Computed values

At the DFT-r2SCAN level, CsRbCl2 (R-3m) shows a formation enthalpy of -2.23 eV atom⁻¹. At the DFT-PBE level, calcium gallium nitride (CaGaN) (P4/nmm) shows a total magnetic moment per atom of 0.00 μB/atom. At the HSE06+D3 level, tetragonal Ruddlesden-Popper Sr₃Hf₂O₇ (I4/mmm) shows a theoretical VBM–CBM gap of 5.30 eV. At the DFT-HSE06 level, monoclinic BiMnO₃ (C2/c) shows a formation enthalpy of -1.47 eV atom⁻¹. At the DFT-r2SCAN level, full-Heusler YbNi₂Sn shows a formation enthalpy of -0.33 eV atom⁻¹. At the r²SCAN+rVV10 level, cesium dysprosium magnesium sulfide (CsDyMg₂S₄) (R-3m) shows a formation enthalpy of -1.84 eV atom⁻¹. At the DFT-r2SCAN level, NbRhB (P-62m) shows a volumetric mass density of 9.29 g/cm^3, a decomposition energy (negative if stable) of 135 meV/atom, a cohesive energy Ec of 6.60 eV atom⁻¹ and an electronic density of states at the Fermi level N(EF) of 0.65 per eV per atom. At the DFT-r2SCAN level, SrSO₄ (F-43m) shows a volume of 15.1 Å3/atom. Measurements on SrSO4 (Pnma) find a volume of 12.79 Å³/atom (diffraction). At the r²SCAN+U+rVV10 level, barium chromium tungsten oxide (Ba₂CrWO₆) (I4/mmm) shows a theoretical smallest valence-to-conduction band separation at the same k-point of 0.87 eV. According to DFT-r2SCAN, CsIO₃ (Pmn2₁) has a volumetric mass density of 4.96 g/cm^3, a decomposition energy (negative if stable) of -84 meV/atom and a cohesive energy Ec of 3.11 eV atom⁻¹. In experiments on CsIO3 (monoclinic), the density is 4.85 g/cm³. According to DFT-HSE06, Ta₃As₂O₁₀F (C2) has a theoretical smallest valence-to-conduction band separation at the same k-point of 4.64 eV. At the r²SCAN linear response level, the Fe-Co-Ir compound FeCoIr₂ (Pmma) (transition: Néel) shows a molecular-field Néel point from a linear-response calculation of 1604 K.